## SrCrGe in P4/nmm
PBEsol results
remark: not the ground state
atomic volume: 23 Å^3/atom

## moncheite (PtTe2)
r2SCAN-L results
atomic volume: 27 Å^3/atom
measured: volume = 24.43 Å³/atom (diffraction)